At the GGA-PBEsol level, ordered Hf$_{0.5}$Ti$_{0.5}$C (#129) shows a B$_0$ of 251 GPa. At the GGA-PBEsol level, zinc-blende CdS (F-43m) (remark: without LO-TO splitting) shows a highest phonon wavenumber at q = 0 (without LO–TO splitting) of 235 1/cm. Experimentally, CdS (F-43m) has a highest zone-centre phonon of 246 cm⁻¹ (film, 4.1 nm, 100 K, in situ resonant Raman). At the GGA-PBEsol level, ScInGaN$_3$ (#156) shows a B$_0$ of 204 GPa. At the r²SCAN level, Pt$_2$Al$_3$ (#164) (at 20 GPa) shows an electronic density of states near the Fermi level (within about 0.2 eV) of 0.156 states/eV per atom, a Drude plasma energy ħω_p averaged over directions of 5.801 eV, a ħω_p,ab of 6.347 eV, a ħω_p,c of 4.516 eV, a direction-averaged ρλ of 16.22 10⁻¹⁶ Ω m² and a resistivity–mean free path product in the basal plane of 13.52 10⁻¹⁶ Ω m².